DFT results

| Formula | Space group | Case | Theory | Remark | Result | experiment |
|---|---|---|---|---|---|---|
| MgFeClBr₃ | - | nanosheet, uniaxially strained in-plane by +4%, normal to a shortest lattice vector | GGA-PBEsol | - | resulting in-plane strain in the transverse direction -0.902 % | - |
| TiN | Fm-3m | on the lattice of ScN | MACE-MPA-0 (machine-learned potential) | - | incompressibility 121 GPa | unstrained TiN (cubic, Fm-3m): bulk modulus = 325 GPa |
| ScSbSeTe2 | R3m | - | PBE+D3(BJ) | - | E_f -0.77 eV/atom | - |
| Fe₂Pt₃PdNi₂ | Pmm2, no. 25 | - | GGA-PBEsol | - | magnetic moment 1.14 μB per atom | - |
| layered perovskite Sr₂MoO₄ | - | under uniaxial strain of -1.2% in the [100] direction | PET-OMat-S (machine-learned potential) | - | E_strain 0.101 meV per atom; uniaxial stress σ (positive in tension) -0.574 GPa | - |
| AgNbS3 | R3c | - | r²SCAN | - | directionally averaged hole effective mass (harmonic mean) 0.780 m_0 | - |
| PbTiO₃ | Amm2, no. 38 | - | GW (G0W0 from PBE) | - | theoretical electronic band gap 3.94 eV | - |
| AuCdSn₂ | P-6m2, no. 187 | under uniaxial strain of -2.4% in the [11-20] direction | GGA-PBE | - | mean density of states in a window of roughly ±0.2 eV centred on EF 0.471 states/eV per atom; E_strain 1.385 meV per atom; uniaxial stress σ (positive in tension) -0.519 GPa | - |
| CaZnO₂ | P3m1, no. 156 | - | rigid-ion Morse (force field) | - | incompressibility 92 GPa | - |
| NbMoTe₄ | - | nanosheet | GGA-PBE | - | work function Φ 4.81 eV | - |
| fluorite IrO2 | Fm-3m | - | optB88-vdW | - | mean atomic volume 10.1 Å^3/atom | IrO2 (P42/mnm): volume = 10.68 Å³/atom (diffraction) |
| Cu₂SnPAs | P4mm, no. 99 | - | LDA+SOC | doubtful | mean density of states in a window of roughly ±0.2 eV centred on EF 0.341 states/eV per atom | - |